DFT results

formula  space group  theory  result  experimental value
Sn₆SiS₈  F4̄3m  r2SCAN+rVV10  density 3.595 g/cm3; ⟨d_NN⟩ 2.417 Å; lattice parameter a 12.26 Å; mean nearest-neighbour distance of S 2.338 Å  -
GeO₂  Ibam  r2SCAN  density 3.956 g/cm3; ⟨d_NN⟩ 1.731 Å; lattice parameter a 4.889 Å; b 11.35 Å; lattice parameter c 9.494 Å; average distance from the Ge site to its 4 nearest neighbors 1.735 Å  GeO2 (rutile, P42/mnm): density 6.2777 g/cm³ (298 K, X-ray density)
TiW₂S₅Te  Cm  r2SCAN+D3(BJ)  density 6.521 g/cm3; ⟨d_NN⟩ 2.430 Å; lattice parameter a 15.93 Å; b 3.273 Å; lattice parameter c 7.443 Å; conventional unit cell angle β 112.6 deg  -
ordered MgZr₀.₅Ti₀.₅O₃  C2/m  r2SCAN  density 4.292 g/cm3; ⟨d_NN⟩ 1.978 Å; lattice parameter a 9.158 Å; b 5.549 Å; lattice parameter c 5.163 Å; conventional unit cell angle β 123.2 deg  -
MgRhRuTi  F4̄3m  r2SCAN  density 7.920 g/cm3; ⟨d_NN⟩ 2.659 Å; lattice parameter a 6.141 Å; average distance from the Mg site to its 8 nearest neighbors 2.659 Å  -
PbZnSn₄S₂Te₄  Cm  PBEsol  density 6.278 g/cm3; ⟨d_NN⟩ 2.725 Å; b 4.316 Å; lattice parameter c 7.430 Å; conventional unit cell angle β 106.7 deg; mean first-shell distance ⟨R⟩ for the Zn site 2.313 Å  -
ordered Ga₀.₂₅Al₀.₇₅As₀.₂₅P₀.₇₅  P3m1  r2SCAN  density 3.138 g/cm3; ⟨d_NN⟩ 2.383 Å; lattice parameter a 3.897 Å; lattice parameter c 12.82 Å; average distance from the P site to its 4 nearest neighbors 2.380 Å  -
BiHgP  P3m1  PBEsol  density 9.837 g/cm3; ⟨d_NN⟩ 2.785 Å; lattice parameter a 3.964 Å; lattice parameter c 5.465 Å; average distance from the Bi site to its 3 nearest neighbors 2.759 Å  -
Sc5Co4Fe  P4/mmm  r2SCAN  density 5.401 g/cm3; ⟨d_NN⟩ 2.720 Å; lattice parameter a 3.140 Å; lattice parameter c 16.10 Å; average distance from the Fe site to its 8 nearest neighbors 2.857 Å  -
ZnNiSi  Pmmm  r2SCAN  density 6.096 g/cm3; ⟨d_NN⟩ 2.359 Å; lattice parameter a 2.585 Å; b 3.818 Å; lattice parameter c 4.200 Å; average distance from the Si site to its 10 nearest neighbors 2.574 Å  -
NbBiBa₂O₆  R3̄  HSE06  density 7.139 g/cm3; ⟨d_NN⟩ 2.169 Å; lattice parameter a 6.075 Å; lattice parameter c 14.68 Å; average distance from the Bi site to its 6 nearest neighbors 2.338 Å  -
CsCuCl2  P4/nmm  r2SCAN  density 4.017 g/cm3; ⟨d_NN⟩ 2.638 Å; lattice parameter a 4.842 Å; lattice parameter c 9.428 Å; average distance from the Cu site to its 5 nearest neighbors 2.510 Å  -
Ni₄YGe  Cmmm  r2SCAN  density 7.993 g/cm3; ⟨d_NN⟩ 2.476 Å; lattice parameter a 5.004 Å; b 8.292 Å; lattice parameter c 3.969 Å; average distance from the Ge site to its 8 nearest neighbors 2.417 Å  -
GaAlAsBi  Pmc21  r2SCAN  density 5.812 g/cm3; ⟨d_NN⟩ 2.540 Å; lattice parameter a 4.240 Å; b 7.343 Å; lattice parameter c 6.986 Å; average distance from the Bi site to its 4 nearest neighbors 2.718 Å  -
SnHf₃O₈  I4̄2m  HSE06  density 9.678 g/cm3; ⟨d_NN⟩ 2.027 Å; lattice parameter a 5.064 Å; lattice parameter c 10.47 Å; average distance from the Sn site to its 4 nearest neighbors 1.968 Å  -
C15 Mg₂La  Fd3̄m  r2SCAN  density 3.664 g/cm3; ⟨d_NN⟩ 3.288 Å; lattice parameter a 8.793 Å; average distance from the Mg site to its 6 nearest neighbors 3.109 Å  density 3.677 g/cm³, a = 8.81 Å (295 K, diffraction)